Simulation summary

Compound & Symmetry & Case & Theory & Remark & Result & experimental value \\
\hline
GaSe & - & 2D sheet & r2SCAN & - & m$_{h}$* (harmonic average over directions) 2.822 m₀ & - \\
In$_{3}$Se$_{2}$S & Cm & +1% equibiaxial strain in (100) & PET-OMAD-S+D3(BJ) (machine-learned potential) & - & V/N 26.8 Å³/atom & - \\
MnZrO$_{3}$ & R-3 & +1.6% uniaxial deformation along [1-100] & PBEsol & - & max. atomic spin moment m$_{s}$ 4.382 μB; energy difference ΔE with respect to the unstrained lattice 1.416 meV per atom; uniaxial normal stress (compression negative) 2.488 GPa & - \\
CoF2 & P42/mnm & -3.6% biaxial strain in the (001) plane, other dimensions held & PBE+U & - & max. atomic spin moment m$_{s}$ 2.790 μB & unstrained CoF2 (P42/mnm): ordered moment 2.57 μB (for Co, at a low temperature) \\
ReSSe & P-6m2 & - & PBE+D3(BJ) & - & V/N 17.9 Å³/atom & - \\
BiAs3SeTe5 & Cm & - & PBE+D3(BJ) & - & formation energy -0.04 eV atom⁻¹ & - \\
ordered Ge$_{0.75}$Si$_{0.25}$ & C2/m & -1% equibiaxial strain in (001) & PET-MAD-S 1.6 (machine-learned potential) & without LO-TO splitting & highest Γ-point phonon frequency 473 cm⁻¹ & - \\
ordered In$_{0.4}$Ga$_{0.6}$P$_{0.2}$As$_{0.8}$ & R3m & - & PET-MAD-S 1.6+D3(BJ) (machine-learned potential) & - & K$_{0}$ 63 GPa & - \\
Y2In3BN6 & Cm & - & r2SCAN & - & m$_{h}$* (harmonic average over directions) 1.155 m₀ & - \\
ordered In$_{0.5}$Ga$_{0.5}$N & R-3m & P = 16 GPa & PBE+D4 & without LO-TO splitting & highest Γ-point phonon frequency 630 cm⁻¹ & - \\
TaVAsP & Imm2 & - & PBE & - & density of states within about 0.2 eV of the Fermi energy 0.341 states/eV per atom; ⟨v$_{F}$⟩ 2.599 10⁵ m/s & - \\
RuIrCo$_{2}$ & C2/m & -1.6% uniaxial deformation along [010] & PBE & - & density of states within about 0.2 eV of the Fermi energy 1.422 states/eV per atom; ⟨v$_{F}$⟩ 3.354 10⁵ m/s; spin polarization ratio near the Fermi energy -8.20 %; max. atomic spin moment m$_{s}$ 1.182 μB; energy difference ΔE with respect to the unstrained lattice 4.306 meV per atom; uniaxial normal stress (compression negative) -6.979 GPa & - \\
Mn3Ir2Al3 & P-6m2 & +2% uniaxial strain along [0001] & PBE & - & net spin moment 1.28 μB/atom & - \\
Zn$_{2}$AsI & R3m & - & WC & doubtful: the gap is so narrow that the bands may be inverted & m$_{h}$* (harmonic average over directions) 0.114 m₀ & - \\
Ga$_{4}$NPSb$_{2}$ & R3m & P = 1 GPa & r2SCAN & - & density of states within about 0.2 eV of the Fermi energy 0.123 states/eV per atom & - \\
GaInO$_{3}$ & R32 & +1.5% strain along [0001], no Poisson relaxation & r2SCAN & - & computed band gap 2.22 eV & unstrained GaInO3 (β-Ga2O3 type, C2/m): band gap 3.3 eV (approximate) \\
In$_{4}$YSc$_{3}$N$_{8}$ & P3m1 & - & r2SCAN & - & computed band gap 1.33 eV & - \\
Mn$_{2}$Fe$_{5}$Pt & Amm2 & - & PET-OMat-S (machine-learned potential) & - & formation energy 0.04 eV atom⁻¹ & - \\
EuPd$_{2}$Sn$_{2}$ & P4/nmm & +0.75% equibiaxial strain in (100) & PET-OMat-S (machine-learned potential) & - & V/N 23.5 Å³/atom & - \\
LiNbSe$_{3}$ & R-3c & P = 1 GPa & r2SCAN & - & ΔV/V -1.482 % & - \\
ScB2 & P6/mmm & on the lattice of YB2 & PBEsol & - & density of states within about 0.2 eV of the Fermi energy 0.369 states/eV per atom; ⟨v$_{F}$⟩ 5.547 10⁵ m/s & - \\
ordered Sn$_{0.2}$Ge$_{0.8}$S$_{0.4}$Se$_{0.6}$ & R3m & (10-10)-plane biaxial strain: +2%, cell clamped out of plane & PBE & - & energy difference ΔE with respect to the unstrained lattice 4.734 meV per atom; mean in-plane normal stress in the tension-positive convention 1.495 GPa & - \\
YInN$_{2}$ & P3m1 & - & LDA & - & CBM effective mass 0.12 m₀ & - \\
PbCl$_{2}$ & Fm-3m & - & PBEsol & - & lattice parameter a 6.925 angstrom; D$_{calc}$ 5.562 g/cc; mean nearest-neighbour distance 2.999 angstrom; shortest bond length from Pb to its first coordination sphere 2.999 angstrom; longest Pb bond length in the first coordination shell 2.999 angstrom & PbCl2 (Pnma): density 5.85 g/cm³ (293 K) \\